compound & space group & system & measured & method & remark & highest-frequency Γ mode without LO–TO splitting [cm⁻¹] \\
\hline
Mg$_{2}$BeZnS$_{4}$ & R3m & - & - & PET-OMat-S (machine-learned potential) & without LO-TO splitting & 603 \\
Mg$_{2}$PbZnSe$_{4}$ & I$\bar{4}$2m & - & - & hybrid DFT (HSE06) & without LO-TO splitting & 265 \\
Pb$_{3}$CdS$_{2}$Se$_{2}$ & R3m & strained +3.6% in shear between [11$\bar{2}$0] and [1$\bar{1}$00] & - & hybrid DFT (HSE06) & without LO-TO splitting & 241 \\
Pd$_{3}$AgCu$_{2}$ & P$\bar{3}$m1 & - & - & DFT-PBEsol & without LO-TO splitting & 251 \\
ScNi$_{5}$ & F$\bar{4}$3m & - & - & hybrid DFT (HSE06) & without LO-TO splitting & 398 \\
Cs$_{2}$BaSn$_{2}$Te$_{4}$ & C2/m & - & - & MACE-MPA-0 (machine-learned potential) & without LO-TO splitting & 156 \\
PbMg$_{4}$SeTe$_{4}$ & I4/mmm & pressurized to 4 GPa & - & DFT (r2SCAN) & without LO-TO splitting & 242 \\
Sc$_{2}$InAlC & P4/mmm & - & - & PET-OMAD-S (machine-learned potential) & without LO-TO splitting & 737 \\
MgScCu4 & F-43m & - & - & HISS & without LO-TO splitting & 284 \\
Lu2Sc3AgSe8 & R3m & - & - & DFT-PBEsol & without LO-TO splitting & 281 \\
CsPbInCl$_{6}$ & P312 & -1.6% uniaxial strain parallel to [11$\bar{2}$0] & - & MACE-MPA-0 (machine-learned potential) & without LO-TO splitting & 253 \\
c-ZrO$_{2}$ & - & - & ZrO2 (monoclinic, P21/c): highest zone-centre phonon 757 cm⁻¹ (highest Raman-active mode, Raman spectroscopy) & DFT-PBEsol & without LO-TO splitting & 566 \\
CaAgPO$_{4}$ & I$\bar{4}$ & - & - & DFT (r2SCAN) & without LO-TO splitting & 1009 \\
Ca2GeSe4 & Ama2 & on the lattice of Sr2GeSe4 & - & DFT-PBEsol & without LO-TO splitting & 276 \\
ordered AlP$_{0.25}$As$_{0.75}$ & Pm & - & - & PET-OMAD-S (machine-learned potential) & without LO-TO splitting & 403 \\
Ir4Sb4TeSe3 & R3 & - & - & DFT (r2SCAN) & without LO-TO splitting & 230 \\
Sc$_{3}$Ru$_{2}$Al & P4/mmm & - & - & hybrid DFT (HSE06) & without LO-TO splitting & 339 \\
ordered PbS$_{0.2}$Te$_{0.8}$ & R3m & - & - & DFT (r2SCAN) & without LO-TO splitting & 209 \\
Hg4Se3S & Amm2 & -3% uniaxial strain along [010] & - & Stillinger-Weber (force field) & without LO-TO splitting & 345 \\
Y2ScAg3O6 & C2/m & - & - & DFT-PBEsol & without LO-TO splitting & 619 \\
P$_{2}$S$_{3}$ & Pmn2$_{1}$ & - & - & optB88-vdW & without LO-TO splitting & 485 \\
ordered YHg$_{0.75}$Zn$_{0.25}$ & P4/mmm & pressurized to 8 GPa & - & HISS & without LO-TO splitting & 189 \\
half-Heusler TiPtGe & - & +2% [001] uniaxial strain, lateral dimensions fixed & - & DFT-PBEsol & without LO-TO splitting & 240 \\
CaLa$_{2}$Te$_{3}$ & P$\bar{3}$m1 & strained +1.8% in shear between [0001] and [1$\bar{1}$00] & - & HSE03 & without LO-TO splitting & 174 \\
ZnS & P6$_{3}$mc & - & ZnS (F-43m): highest zone-centre phonon 277 cm⁻¹ (Raman scattering at room temperature) & DFT-PBEsol & without LO-TO splitting & 339 \\
D019 Sc$_{3}$In & - & - & - & DFT-PBEsol & without LO-TO splitting & 248 \\
AgBiO$_{2}$ & C2/m & - & - & DFT-PBEsol & without LO-TO splitting & 579 \\
YNiAgZn & R3m & - & - & DFT (r2SCAN) & without LO-TO splitting & 209 \\
Cu3Au-type HfIr$_{3}$ & - & strained +0.75% in shear between [001] and [110] & - & DFT (r2SCAN) & without LO-TO splitting & 175 \\
ordered Zn$_{0.25}$Mg$_{0.75}$S$_{0.75}$Se$_{0.25}$ & R3m & under biaxial strain of +1.5% in the (11$\bar{2}$0) plane, other dimensions fixed & - & DFT-PBEsol & without LO-TO splitting & 376 \\
GaSiSb & P$\bar{3}$m1 & - & - & DFT (r2SCAN) & without LO-TO splitting & 415 \\
Ti$_{2}$WC$_{2}$Si & P$\bar{6}$m2 & - & - & DFT-PBEsol & without LO-TO splitting & 679 \\